{"compound": "UNiGa₅", "space_group": "P4/mmm", "experimental value": "volume 17.32 Å³/atom (diffraction)", "method": "DFT (r2SCAN)", "remark": "not the ground state; doubtful", "volume [Å^3/atom]": 17.4}